Simulation summary

Task: estimate the GFN1-xTB (tight binding) result for In4AlGaN6 (space group Pm).
Answer: volume per atom 16 Å³/atom

Q: What does GGA-PBEsol give for ordered Ga0.25Al0.75P0.5Sb0.5 (space group Cm)?
A: The volume per atom is 24 Å³/atom.

Task: estimate the PBE0+SOC result for Al5Ga2P4Sb3 (space group R3m) (+1.5% (11-20) biaxial strain).
Answer: volume per atom 24 Å³/atom

Measurements on unstrained NbN (P63/mmc) find a volume of 10.55 Å³/atom (diffraction).
Q: What does GGA-PBEsol give for anti-NiAs-type NbN (-0.8% uniaxial strain parallel to [0001])?
A: The volume per atom is 10 Å³/atom.

Q: What does GGA-PBEsol give for ordered Mg0.5Zn0.5Pd (space group P4/mmm)?
A: The volume per atom is 15 Å³/atom.

Task: estimate the HSE06 hybrid DFT result for AlGa2YN4 (space group Pmm2).
Answer: volume per atom 13 Å³/atom

Task: estimate the r2SCAN meta-GGA result for GaInFeMn (space group Pmmm) (-3% (010) biaxial strain).
Answer: volume per atom 15 Å³/atom

Q: What does rMS-RPBEl give for ZnCu2SiSTe3 (space group Cm)?
A: The volume per atom is 24 Å³/atom.

Q: What does HSE06+D3(BJ) give for ordered TiS1.25Te0.75 (space group P3m1) (+2.4% uniaxial strain parallel to [11-20])?
A: The volume per atom is 21 Å³/atom.

Task: estimate the HSE06 hybrid DFT result for YRbSTe (space group R3m).
Answer: volume per atom 32 Å³/atom

Q: What does r2SCAN meta-GGA give for Hg2GeTe4 (space group I-42m)?
A: The volume per atom is 35 Å³/atom.

Q: What does SevenNet-l3i5 (machine-learned potential) give for ordered YMn2Sn1.5Si0.5 (space group Amm2) (remark: not the ground state)?
A: The volume per atom is 19 Å³/atom.

Q: What does GFN1-xTB (tight binding) give for wurtzite Si0.5Ge0.5 (+1.2% (0001) biaxial strain)?
A: The volume per atom is 24 Å³/atom.

As measured, Cu2ZnSnS4 (I-4) has a volume of 20.02 Å³/atom (293 K, diffraction).
Q: What does optB86b-vdW give for Cu2ZnSnS4 (space group P-42m)?
A: The volume per atom is 20 Å³/atom.

Task: estimate the SG4 result for CaGeF6 (space group Fm-3m) (at 4 GPa).
Answer: volume per atom 16 Å³/atom

Q: What does OFR2 give for V2HfC2 (space group R-3m)?
A: The volume per atom is 11 Å³/atom.

Q: What does r2SCAN meta-GGA give for Nb6IrSn (space group Pm-3)?
A: The volume per atom is 18 Å³/atom.

Task: estimate the HSEsol result for CdInGaSe2Te2 (space group C2) (at 2 GPa).
Answer: volume per atom 29 Å³/atom

Q: What does PET-OMat-S (machine-learned potential) give for Mn2Sr2BaO8 (space group R3m)?
A: The volume per atom is 15 Å³/atom.

Task: estimate the HSE06 hybrid DFT result for ordered Hf0.5Zr0.5Au (space group Pmmm).
Answer: volume per atom 19 Å³/atom

Task: estimate the HSE06 hybrid DFT result for Al2In5P4As3 (space group R3m) (+0.8% (0001) biaxial strain).
Answer: volume per atom 26 Å³/atom

Q: What does r2SCAN meta-GGA give for WScO4 (space group Cmmm)?
A: The volume per atom is 12 Å³/atom.

Q: What does GFN1-xTB (tight binding) give for InAl2P3 (space group Imm2) (at 4 GPa)?
A: The volume per atom is 22 Å³/atom.

Q: What does MACE-MPA-0 (machine-learned potential) give for δ-Al3Pd2 (space group P-3m1)?
A: The volume per atom is 16 Å³/atom.

Q: What does SCAN give for Au3TaSe4 (space group P-43m)?
A: The volume per atom is 27 Å³/atom.

Q: What does B1WC give for Al2RuTi (space group F-43m)?
A: The volume per atom is 14 Å³/atom.

Task: estimate the Stillinger-Weber (force field) result for ZnCd2S3 (space group P63mc).
Answer: volume per atom 23 Å³/atom

Q: What does r2SCAN meta-GGA give for Li2BaTiO4 (space group I-42m)?
A: The volume per atom is 13 Å³/atom.

Q: What does PET-OMAD-S (machine-learned potential) give for ZnSnBaSb2 (space group Cmc21) (at 2 GPa)?
A: The volume per atom is 28 Å³/atom.

Task: estimate the PET-MAD-S 1.6 (machine-learned potential) result for Zn3Cd3Se2Te4 (space group P3m1).
Answer: volume per atom 30 Å³/atom

Q: What does GGA-PBEsol give for Rh3P2 (space group P-4m2)?
A: The volume per atom is 14 Å³/atom.

Q: What does r2SCAN meta-GGA give for Mg3PbTeSSe2 (space group Cm)?
A: The volume per atom is 29 Å³/atom.